CS₂ (Pbcn) / LDA / hole effective mass (harmonic mean over directions) 1.489 m_0
Cu3SbS4 (P-43m), -3% biaxial strain in the (110) plane / PBEsol / atomic volume 18 Å^3/atom; vs measured: unstrained Cu3SbS4 (I-42m): volume = 19.49 Å³/atom (diffraction)
IrCo (Pm-3m), on the lattice of IrAl / PBEsol / maximum atom-resolved spin moment 1.739 μB
COSe (R3m), lattice parameters set to COS values / vdW-DF3-opt1 / GH 8.15 GPa / E_Hill 20.93 GPa / elastic stiffness constant C11 22.80 GPa / elastic stiffness constant C12 10.24 GPa / elastic stiffness constant C13 4.61 GPa
AgCuSb₂Se₄ (Pmn2₁) / MACE-MPA-0 (machine-learned potential) / GH 12.36 GPa / E_Hill 32.69 GPa / isotropic Poisson ratio (VRH) 0.322 / polycrystalline longitudinal sound velocity 2.863 km/s / S-wave velocity of the polycrystalline material 1.466 km/s / elastic-constant Debye temperature TD 164.2 K
In₂VZr₃C₂ (P3m1) / PBEsol / density of states within about 0.2 eV of the Fermi energy 0.391 states/eV per atom / GH 90.03 GPa / E_Hill 220.3 GPa / elastic stiffness constant C11 262.4 GPa / elastic stiffness constant C12 70.76 GPa / elastic stiffness constant C13 71.86 GPa
BiBa₅PO₂ (Cm) / PBEsol / photon energy at which the absorption coefficient reaches 10 μm⁻¹ 1.669 eV / reflectance (589 nm) 39.72 % / n(589 nm) 3.658 / optical constant k at λ = 589 nm 1.605 / n(193 nm) 1.295 / optical constant k at λ = 193 nm 1.288
BiTaMg (P4/nmm) / r²SCAN (remark: doubtful: the cell is unstable against strain in DFT) / elastic stiffness constant C11 85.23 GPa / elastic stiffness constant C12 115.7 GPa / elastic stiffness constant C13 46.48 GPa / elastic stiffness constant C33 133.1 GPa / elastic stiffness constant C44 23.72 GPa
C₂H₂N₂S₂ (Pbca), under 4.5 GPa pressure / r2SCAN+D3(BJ)-ATM (remark: doubtful: the cells may differ in a second way, such as a distortion that only some of them made, so their differences needn't come from the stated change) / computed minimum direct energy gap 2.882 eV
GaNi₂BiO₆ (R3), (112̄0) biaxial strain, ε = -1.2% / PBEsol / atomic volume 10 Å^3/atom
ScCdMgN (R3m) / r²SCAN / atomic volume 17 Å^3/atom
BiCuAg (I4/mmm), lattice parameters set to AgCuSn values / SCAN / density of states within about 0.2 eV of the Fermi energy 0.388 states/eV per atom
Os₂As₂TeSe (P1̄) / HSE06 / computed VBM–CBM gap 1.8 eV
VNbO5 (P4/nmm), -0.75% uniaxial strain along [100] / r2SCAN+D3(BJ) / unit-cell parameter c 4.018 Å / mass density 4.059 g/cm³ / mean nearest-neighbour distance 1.778 Å / distance from vanadium to the closest atom in its first coordination shell 1.609 Å / longest V bond length in the first coordination shell 1.609 Å / mean strain normal to the load axis 0.348 %
GaIr₃La₂Si₄ (P4̄m2), under 1.5 GPa pressure / PBEsol / density of states within about 0.2 eV of the Fermi energy 0.634 states/eV per atom
CdCa₂O₃ (Immm) / r²SCAN / atomic volume 14 Å^3/atom
C4H3N3 (Pc), at 3 GPa / HSE06+D3(BJ) / computed VBM–CBM gap 5.3 eV
HgCd₃Te₄ (Fmm2), uniaxially strained by +1.5% along [110] / PBEsol (remark: doubtful: it relaxed to a cell whose proportions differ from the given one's by over 8%) / effective mass of electrons 0.02 m_0
CaRhO6Br (P312), +1.2% biaxial strain in the (0001) plane / PBEsol / strain energy 2.942 meV atom⁻¹ / mean biaxial stress (tension positive) 3.249 GPa
NiPt₂Fe (Pmmm) / HISS / density of states within about 0.2 eV of the Fermi energy 0.338 states/eV per atom / spin polarisation in the vicinity of the Fermi level -30.87 % / maximum atom-resolved spin moment 3.631 μB
SnCd₂SSe₂ (P3̄m1) / r²SCAN / cell parameter a 4.051 Å / unit-cell parameter c 9.915 Å / mass density 6.288 g/cm³ / mean nearest-neighbour distance 2.835 Å
C₂₂F₁₄ (P2₁/c), (010) biaxial strain, ε = -2% / HSE06+D3 / cell parameter a 15.10 Å / b-axis length 4.674 Å / unit-cell parameter c 11.36 Å / mass density 2.196 g/cm³ / mean nearest-neighbour distance 1.345 Å / distance from fluorine to the closest atom in its first coordination shell 1.325 Å; vs measured: C22F14 (P21/c): a = 15.51, b = 4.49, c = 11.449 Å (single crystal, single-crystal diffraction, on the paper's own axes)
NiFe₅Si₂ (P4̄m2) / PBEsol / atomic volume 11 Å^3/atom
RbFeGaF6 (P312), +1.2% shear strain between [0001] and [1-100] / r²SCAN (remark: doubtful: the cells may differ in a second way, such as a distortion that only some of them made, so their differences needn't come from the stated change) / strain energy -0.562 meV atom⁻¹